Computed values

LiMnF3 [P6322] was studied in PBE+U (remark: not the ground state), where its largest on-site spin moment equals 4.729 μB.
A sheet of CdHgCl4 [C2/m] (2 layers) was studied in HSEsol, where its calculated lowest direct band-gap energy E_dir equals 3.756 eV.
The (110) surface plane of AuLiGa [F-43m] (19.1 Å thin film) was studied in PBE+D3(BJ) (remark: doubtful: it includes the strain energy of another functional's geometry), where its surface energy per unit area equals 0.97 J m-2.
TaNbCN [P3m1] was studied in DFT (PBE), where its length of lattice vector a equals 3.005 angstrom, its c-axis length equals 5.748 angstrom, its crystallographic density Dx equals 11.08 g/cm^3, its nearest-neighbor distance averaged over all atoms equals 2.245 angstrom and its min. internuclear distance equals 2.239 angstrom.
Nb substituting for Ta in TaAs2 [C2/m] (16.7% Nb) was studied in DFT (PBE), where its calculated energy separation between the highest filled and lowest empty states equals 0.000 eV.
The (0001) surface plane of hexagonal Ti3Sn (9.4 Å thin film) was studied in DFT (PBE), where its E_vac − EF equals 4.31 eV.
The (100) surface of YNbO4 [P21] (10.2 Å film) was studied in DFT (PBEsol), where its E_vac − E_VBM equals 6.82 eV.
Li substituting for Cu in MgCu2 [Fd-3m] (1 in 16) was studied in DFT (PBE), where its electronic density of states near the Fermi level (within about 0.4 eV) equals 0.382 states/eV per atom.
BaPbHfZrO6 [Pmmm] was studied in MACE-MPA-0+D3(BJ) (machine-learned potential), where its average volume per atom equals 14.7 Å³/atom.
Within optB86b-vdW, Al substituting for Si (site 1 of 4) in Si4CGe3 [R3m] (25% Al) is found to have an electronic density of states near the Fermi level (within about 0.4 eV) of 0.196 states/eV per atom.
Within DFT (r2SCAN), the (100) surface plane of Pd2PtCo3O6 [C2/m] (4.9 Å thin film) (remark: doubtful: it includes the strain energy of another functional's geometry) is found to have a surface energy per unit area of 2.06 J m-2.
Within DFT (PBE), Al-site Ge (GeAl) (site 1 of 3) in GaAlN2 [P3m1] (1-in-12 replacement) is found to have a length of lattice vector a of 3.183 angstrom, a c-axis length of 15.50 angstrom, a mean distance between the dopant and its 4 nearest neighbours of 1.959 angstrom and a relative change in volume per atom of 1.247 %.
Ga substituting for Mg (site 1 of 2) in CaMg3H8 [Immm] (1 in 6) was studied in DFT (PBEsol) (remark: doubtful: it relaxed to a cell whose proportions differ from the given one's by over 8%), where its net spin magnetic moment per cell equals 0.480 μB and its largest on-site spin moment equals 0.078 μB.
Within DFT (PBEsol), Mo3FeAl2 [P4mm] is found to have a total magnetic moment per atom of 0.11 μB per atom.
Co-site Fe (FeCo) (site 1 of 2) in LiCo2 [P63/mmc] (1-in-24 replacement) was studied in DFT (PBEsol), where its electronic density of states near the Fermi level (within about 0.4 eV) equals 0.986 states/eV per atom, its spin polarisation near the Fermi level equals -51.75 %, its net spin magnetic moment per cell equals 36.06 μB and its largest on-site spin moment equals 2.436 μB.
Within MACE-MPA-0 (machine-learned potential), Nb-site Zr (ZrNb) in Nb2CN [R-3m] (1-in-14 replacement) is found to have a substitutional energy of -1.35 eV.
A two-dimensional (2D) nanosheet of Ti2Cl3Br3 was studied in RPBE, where its largest on-site spin moment equals 0.801 μB.
A neutral Na vacancy in NaAgSe [P4/nmm] (24-atom cell, from the pure elements) was studied in DFT (PBEsol) (remark: doubtful: it includes the strain energy of another functional's geometry), where its E_form equals 2.02 eV.
Within DFT (r2SCAN), K-site Ca (CaK) in KMgP [Cmme] (biaxially strained by -4.5% in the ordered crystal's own (110) plane, 1 out of 8) (remark: doubtful) is found to have a net spin magnetic moment per cell of 0.185 μB and a largest on-site spin moment of 0.026 μB.
A neutral Hf vacancy defect (VHf) in Hf2CO [R-3m] (supercell size: 28 atoms, reference: pure elements) was studied in DFT (PBE) (remark: doubtful: it includes the strain energy of another functional's geometry), where its E_form equals 1.87 eV.
Pb4HfZrSn2O12 [Amm2] was studied in DFT (PBE), where its electron effective mass equals 0.44 m_e.
Within hybrid DFT (HSE06), a two-dimensional (2D) nanosheet of WSeTe is found to have a calculated maximum gap around the Fermi energy of 1.788 eV and a calculated energy separation between the highest filled and lowest empty states of 1.788 eV.
In experiments on K3B2Ta3O12 (P-62m), the band gap is 4.0 eV (powder, polymerisable complex gel synthesis). K3B2Ta3O12 [P-62m] was studied in HSEsol, where its calculated energy gap equals 4.08 eV.
In experiments on Pd (Fm-3m), the bulk modulus is 189 GPa (isothermal). face-centered cubic Pd was studied in DFT (PBE), where its bulk elastic modulus equals 169 GPa.
Within DFT (PBE), MgZnGe2O6 [R3] is found to have an electron effective mass of 0.27 m_e.
Mn-site Cu (CuMn) in MgMnSeTe [Pm] (1-in-8 replacement) was studied in RPBE (remark: doubtful: it includes the strain energy of another functional's geometry), where its substitutional energy equals 0.67 eV.
Within DFT (r2SCAN), KCaCO3F [P-6m2] is found to have a calculated energy gap of 4.88 eV.
Within DFT (PBE), the (010) surface plane of MnFe2Co [Imm2] (4.0 Å thin film) is found to have a calculated energy gap of 0.00 eV.
As measured, Al4C3 (R-3m) has a volume of 11.42 Å³/atom (diffraction). rhombohedral Al4C3 [R-3m] was studied in DFT (PBEsol), where its average volume per atom equals 11.5 Å³/atom.
A neutral Y antisite on the Sc site (YSc) (site 1 of 3) in YSc3AlN5 [Cm] (supercell size: 30 atoms, reference: pure elements) was studied in DFT (LDA) (remark: doubtful: it includes the strain energy of another functional's geometry), where its E_form equals 0.77 eV.
Within DFT (PBEsol), the (010) surface plane of Cd4S2SeTe [Cm] (4.3 Å thin film) is found to have a conduction band minimum below the vacuum level of 3.61 eV.
The (0001) surface plane of Pt2Si3 [P63/mmc] (12.0 Å thin film) was studied in DFT (PBE), where its electronic density of states near the Fermi level (within about 0.2 eV) equals 0.298 states/eV per atom.